r²SCAN gives a (101)-oriented surface of Cu2MgGeTe4 (I-4, no. 82) a surface energy of 0.39 J m⁻².

r²SCAN gives Pd8Ge2Si (C2/m, no. 12) a crystal density of 10.40 g cm⁻³, a formation energy ΔEcp relative to the most competing phases of 27 meV atom⁻¹, a cohesive energy Ec of 4.61 eV atom⁻¹ and a D(EF) of 0.33 per eV per atom.

r²SCAN predicts that the (001) surface of NdCd12 (I4/mmm) has a surface energy of 0.75 J m⁻².

r²SCAN gives MnRhAs (P-62m) a total magnetic moment per atom of 0.00 μB per atom.

r2SCAN+U predicts that pyrochlore Y2Mn2O7 has a largest atom-resolved magnetic moment of 2.71 μB, a magnetic polarization J of 0.57 T and an energy of the lowest non-ferromagnetic order relative to the ferromagnetic state of 5 meV per magnetic atom. Experimentally, Y2Mn2O7 (Fd-3m) has a saturation moment per atom of 0.4818 μB (powder, 5 K, magnetization versus field).

r²SCAN gives SrCu2GeSe4 (Ama2) a heat of formation of -0.81 eV atom⁻¹.

strained cells' levels (r2SCAN, without spin-orbit coupling) predicts that Na2PtC2 (P-3m1) has a deformation potential E_def of the valence band of 3.2 eV.

PBEsol predicts that TbCu2In (Fm-3m, no. 225) (remark: 4f moments left out) has a total magnetic moment per atom of 0.00 μB per atom.

MPB, on r2SCAN+rVV10 with the gap of HSE06 gives Bi(N3)3 (bismuth triazide) (P-1, no. 2) a shortest wavelength with anomalous dispersion in a waveguide of 748 nm.

HSE06 predicts that NaSrCu (Cmcm, no. 63) has a Heyd–Scuseria–Ernzerhof (HSE06) bulk modulus B of 15 GPa, a shear modulus calculated with the HSE06 hybrid functional of 9 GPa and a Young's modulus calculated with HSE06 of 22 GPa.

G0W0 with spin-orbit coupling predicts that tetragonal perovskite strontium hafnate has a calculated Eg of 6.30 eV. In the lab, SrHfO3 (cubic perovskite, Pm-3m) shows a band gap of 6.1 eV.

r2SCAN+rVV10 gives InSbTe3 (R3m, no. 160) an elastic shear modulus of 11 GPa and a tensile modulus of 29.3 GPa.

PBEsol predicts that AgAl3As2Te2 (P-4m2) (temperature: 300) has a c-axis lattice thermal conductivity at 300 K (BTE, PBEsol) of 1.32 W/(m K).

r2SCAN+U predicts that Al2MoO6 (P4_2/mnm, no. 136) has a heat of formation of -2.70 eV atom⁻¹.

r²SCAN predicts that Cd2ZnSe3 (Imm2, no. 44) has a crystal density of 5.47 g cm⁻³ and a formation energy ΔEcp relative to the most competing phases of 8 meV atom⁻¹.

r²SCAN gives Han purple (BaCuSi2O6) (I4/mmm, no. 139) an elastic shear modulus of 32 GPa and a tensile modulus of 84 GPa.

r²SCAN gives cubic langbeinite Na2Mg2(SO4)3 a total magnetic moment per atom of 0.00 μB per atom.

r²SCAN predicts that Zn2SnGeN4 (I-4) has a crystal density of 6.35 g cm⁻³, a formation energy ΔEcp relative to the most competing phases of 15 meV atom⁻¹ and a cohesive energy Ec of 3.85 eV atom⁻¹.

r2SCAN+rVV10, from the Fermi surface predicts that SrPt2As2 (P21/c) has an average plasma frequency of 2.99 eV.

r²SCAN gives CaTi2N3 (Immm, no. 71) an atomic volume of 10.8 A^3/atom.

r²SCAN predicts that MgB9N (R-3m, no. 166) has an atomic volume of 7.9 A^3/atom. Measurements on it find a volume of 7.96 Å³/atom (293 K, diffraction).

PBEsol predicts that ScSnO (P4/nmm) has an elastic shear modulus of 34 GPa and a tensile modulus of 89 GPa.

r²SCAN predicts that γ-sodium tetrahydroborate has a total magnetic moment per atom of 0.00 μB per atom.

r²SCAN gives a (01-13)-oriented surface of Sc3AgGa2 (P-3m1, no. 164) a vacuum work function of 3.83 eV.

r²SCAN predicts that TaNb (Cmmm, no. 65) has an elastic shear modulus of 49 GPa and a tensile modulus of 136 GPa.

r²SCAN gives a (010)-oriented surface of Ti4V3 (P2_1/m, no. 11) a surface energy of 2.06 J m⁻².

G0W0 with spin-orbit coupling gives MgAuInSe3 (Cm) a calculated Eg of 0.55 eV.

r2SCAN+rVV10 gives BiIn2S4 (Imma, no. 74) a crystal density of 5.25 g cm⁻³, a formation energy ΔEcp relative to the most competing phases of 119 meV atom⁻¹, a cohesive energy Ec of 3.40 eV atom⁻¹ and a D(EF) of 0.25 per eV per atom.

r2SCAN with the gap of HSE06, with independent particles gives orthorhombic perovskite calcium titanium oxide a thin-film extinction coefficient (k) at λ = 532 nm of 0.00 and a n (film, λ = 532 nm) of 2.34.

HSE06 predicts that Cu4Mo5O17 (P-1, no. 2) has a calculated Eg of 1.99 eV.

r2SCANh predicts that Cd2SnGeP4 (I-4, no. 82) has a calculated Eg of 1.53 eV.

r2SCAN+rVV10 predicts that HgIn4As4Se (R3m, no. 160) has a heat of formation of -0.34 eV atom⁻¹.